Zr5C4N (space group R-3m)
functional: DFT (r2SCAN)
volume per atom: 12.9 Å³ per atom

Y5Sn2Te5 (space group I4/mmm)
functional: DFT-PBEsol
volume per atom: 28.3 Å³ per atom

In3AlGeSiAs4 (space group Pmn2_1)
functional: r2SCAN+rVV10
volume per atom: 25.4 Å³ per atom

β-tin tungstate
functional: r2SCAN+U
volume per atom: 16.7 Å³ per atom
experiment: SnWO4 (Pnna): volume 13.65 Å³/atom (diffraction)

Li2Ta2TeSe3 (space group P3m1)
functional: DFT (r2SCAN)
volume per atom: 19.1 Å³ per atom

Pt2TiO6 (space group Pnma)
functional: r2SCAN+U
volume per atom: 11.6 Å³ per atom

ZnAlON (space group I4_1md)
functional: r2SCANh
volume per atom: 9.0 Å³ per atom

BaMgSn (space group P4/nmm)
functional: DFT (r2SCAN)
volume per atom: 33.2 Å³ per atom